compound, symmetry, case, theory, calculated band gap E_g [eV], expt.
Al2Ga2PAs3, "Pmm2, #25", -, DSH, 2.08, -
α-CF4, "C2/c, #15", -, DD-r²SCANH, 17.27, -
GaAl2N3, "Immm, #71", -, hybrid DFT (HSE06), 4.12, "GaAl2N3 (alloy, P63mc): band gap 4.87 eV (film, optical transmittance and reflectance)"
In3GaAlN5, "R3m, #160", "biaxial ε_∥ = +1.5%, (10-10) plane", GW (G0W0 from HSE06), 1.07, -
HfGeO4, "I4_1/amd, #141", -, hybrid DFT (HSE06), 6.23, -
YGa4AlN6, "P3m1, #156", -, DFT (r2SCAN), 2.34, -
OsB, "Immm, #71", -, HISS, 0.00, -
TaW4, "R-3m, #166", "biaxial ε_∥ = +2%, (11-20) plane", HISS, 0.00, -
V6PtZn, "Pm-3, #200", -, MS-PBEl, 0.00, -
W2CuAl5, "P4/mmm, #123", -, PBEsol+SOC, 0.00, -
ordered TaSi0.5Ge0.5, "P2/m, #10", -, N12, 0.00, -
Ge2PtSe3S3, "Cm, #8", -, DFT (LDA), 0.26, -
Hg2Mg2S3Se, "Pmm2, #25", cell parameters taken from Cd2Mg2S3Se, HISS+SOC, 2.17, -
BaZnIn3, "I4mm, #107", -, MS-PBEl, 0.00, -
ordered Ga0.75Al0.25N, "R3m, #160", under uniaxial strain of +0.8% in the [11-20] direction, rev-vdW-DF2, 2.04, "Ga0.75Al0.25N (alloy, P63mc): band gap 3.95 eV (film, 106 nm, 300 K, spectroscopic ellipsometry)"
K3Sc3Se2STe3, "Cm, #8", under uniaxial strain of +0.8% in the [100] direction, HISS, 1.98, -